Computed values

With DFT-r2SCAN, we obtain for MnP-type PdSi (Pnma) a near-Fermi-level density of states (DOS, window half-width ≈ 0.2 eV) of 0.265 states/eV per atom.
Calculations on CoMnRhSi (F-43m) with OFR2 yield a near-Fermi-level density of states (DOS, window half-width ≈ 0.2 eV) of 0.249 states/eV per atom, a mean carrier speed at the Fermi energy of 6.393 10⁵ m/s, a spin polarization ratio near the Fermi energy of 99.82 % and a highest spin magnetic moment among all atomic sites of 3.360 μB.
Calculations on AlNi (P6/mmm) with DFT-r2SCAN yield a near-Fermi-level density of states (DOS, window half-width ≈ 0.2 eV) of 0.351 states/eV per atom.
Calculations on Cu2InGaSe2O2 (Fmm2) with DFT-HSE06 yield a near-Fermi-level density of states (DOS, window half-width ≈ 0.2 eV) of 0.069 states/eV per atom.
With WC+SOC, we obtain for NbS (P-6m2) (ε_biax = +2% in the (10-10) plane) a near-Fermi-level density of states (DOS, window half-width ≈ 0.2 eV) of 0.664 states/eV per atom and a mean carrier speed at the Fermi energy of 5.461 10⁵ m/s.
With DFT (LDA), we obtain for Ni3WZn2 (P4/mmm) a near-Fermi-level density of states (DOS, window half-width ≈ 0.2 eV) of 0.530 states/eV per atom.
With OFR2, we obtain for Hf2Sn (I4/mcm) (in the Hf2Ge lattice) a near-Fermi-level density of states (DOS, window half-width ≈ 0.2 eV) of 0.313 states/eV per atom.
With LDA (VWN), we obtain for AlIrMo4Nb2 (Pm) a near-Fermi-level density of states (DOS, window half-width ≈ 0.2 eV) of 1.157 states/eV per atom.
Calculations on hexagonal WC (P-6m2) (-3% biaxial strain in the (11-20) plane) with DFT-PBEsol yield a near-Fermi-level density of states (DOS, window half-width ≈ 0.2 eV) of 0.152 states/eV per atom, a mean carrier speed at the Fermi energy of 5.635 10⁵ m/s, a strain energy per atom of 55.86 meV/atom and a mean in-plane stress (negative in compression) of -29.97 GPa.
With DFT (LDA), we obtain for ordered Sn0.5Ge1.5C (P3m1) (ε_biax = +0.8% in the (0001) plane) a near-Fermi-level density of states (DOS, window half-width ≈ 0.2 eV) of 0.115 states/eV per atom.
Calculations on gupeiite (Fe3Si) (uniaxially strained by -2.4% along [001]) with MVS yield a near-Fermi-level density of states (DOS, window half-width ≈ 0.2 eV) of 0.735 states/eV per atom, a mean carrier speed at the Fermi energy of 4.019 10⁵ m/s, a spin polarization ratio near the Fermi energy of -52.47 % and a highest spin magnetic moment among all atomic sites of 2.716 μB. Experimentally, unstrained Fe3Si (DO3 ordered, Fm-3m) has an ordered moment of 1.35 μB (for Fe, polarized neutron diffraction).
Calculations on AgBiCd (C2/m) (in the AgZnBi lattice) with r²SCAN+SOC yield a near-Fermi-level density of states (DOS, window half-width ≈ 0.2 eV) of 0.305 states/eV per atom.
Calculations on L12 Co3Pt with DFT-PBEsol yield a near-Fermi-level density of states (DOS, window half-width ≈ 0.2 eV) of 1.215 states/eV per atom, a mean carrier speed at the Fermi energy of 3.291 10⁵ m/s, a spin polarization ratio near the Fermi energy of -63.86 %, a shear modulus (VRH average) of 112.7 GPa, a VRH Young's modulus of 291.7 GPa and an elastic stiffness coefficient c11 of 321.7 GPa.
With DFT-HSE06, we obtain for Al4Mo2Sc (I4/mmm) a near-Fermi-level density of states (DOS, window half-width ≈ 0.2 eV) of 0.335 states/eV per atom.
With DFT-HSE06, we obtain for rhombohedral Sb (ε_biax = +1% in the (11-20) plane) (remark: doubtful: the k-mesh, or the interpolation on it, may be too coarse) a near-Fermi-level density of states (DOS, window half-width ≈ 0.2 eV) of 0.047 states/eV per atom.
Calculations on Cu2Si2Y (I4/mmm) with DFT-HSE06 yield a near-Fermi-level density of states (DOS, window half-width ≈ 0.2 eV) of 0.182 states/eV per atom.
Calculations on Pd2Ta3Zn (P4mm) with r²SCAN+D3(BJ) yield a near-Fermi-level density of states (DOS, window half-width ≈ 0.2 eV) of 0.684 states/eV per atom.
With r²SCAN+rVV10, we obtain for Fe3Ge2Pb (P-6m2) a near-Fermi-level density of states (DOS, window half-width ≈ 0.2 eV) of 0.450 states/eV per atom, a spin polarization ratio near the Fermi energy of -4.04 % and a highest spin magnetic moment among all atomic sites of 2.610 μB.
Calculations on CdCu2SeSnTe3 (Cm) with AM05 yield a near-Fermi-level density of states (DOS, window half-width ≈ 0.2 eV) of 0.057 states/eV per atom.
Calculations on GeZr (Cmcm) (ε_biax = -1.5% in the (001) plane) with HSE12 yield a near-Fermi-level density of states (DOS, window half-width ≈ 0.2 eV) of 0.258 states/eV per atom, a mean carrier speed at the Fermi energy of 4.583 10⁵ m/s, a strain energy per atom of 6.917 meV/atom and a mean in-plane stress (negative in compression) of -4.014 GPa.
Calculations on Au4Lu (I4/mmm) (in the LaAu4 lattice) with DFT-r2SCAN yield a near-Fermi-level density of states (DOS, window half-width ≈ 0.2 eV) of 0.390 states/eV per atom.
With DFT (LDA), we obtain for Au2Sb (Fm-3m) a near-Fermi-level density of states (DOS, window half-width ≈ 0.2 eV) of 0.337 states/eV per atom and a mean carrier speed at the Fermi energy of 8.777 10⁵ m/s.
Calculations on AsGa4N3 (P3m1) with MS-PBEl yield a near-Fermi-level density of states (DOS, window half-width ≈ 0.2 eV) of 0.100 states/eV per atom.
With vdW-DF3-opt1, we obtain for CaMgSi (P4/nmm) a near-Fermi-level density of states (DOS, window half-width ≈ 0.2 eV) of 0.113 states/eV per atom.
With DFT-r2SCAN, we obtain for ordered Pt3In0.5Al0.5 (P4/mmm) a near-Fermi-level density of states (DOS, window half-width ≈ 0.2 eV) of 0.701 states/eV per atom.
With DFT-HSE06, we obtain for VW3 (Cmcm) a near-Fermi-level density of states (DOS, window half-width ≈ 0.2 eV) of 0.318 states/eV per atom.
With DFT-PBEsol, we obtain for SnSiGe2 (R3m) (at 2 GPa) a near-Fermi-level density of states (DOS, window half-width ≈ 0.2 eV) of 0.060 states/eV per atom.
Calculations on ordered PbGe0.5Si2.5 (P3m1) (in the Sn2GeSi5 lattice) with DFT (LDA) yield a near-Fermi-level density of states (DOS, window half-width ≈ 0.2 eV) of 0.160 states/eV per atom.
With DFT-HSE06, we obtain for AlGaNSb (R3m) a near-Fermi-level density of states (DOS, window half-width ≈ 0.2 eV) of 0.186 states/eV per atom.
With GAM, we obtain for Hf2Ir (I4/mcm) a near-Fermi-level density of states (DOS, window half-width ≈ 0.2 eV) of 1.368 states/eV per atom.
Calculations on gamma-FeSi2 (ε_biax = +3.6% in the (001) plane) with MS-PBEl yield a near-Fermi-level density of states (DOS, window half-width ≈ 0.2 eV) of 0.845 states/eV per atom, a mean carrier speed at the Fermi energy of 4.191 10⁵ m/s, a strain energy per atom of 15.12 meV/atom and a mean in-plane stress (negative in compression) of 5.897 GPa.
With MS0, we obtain for As3Sr (C2/m) a near-Fermi-level density of states (DOS, window half-width ≈ 0.2 eV) of 0.044 states/eV per atom.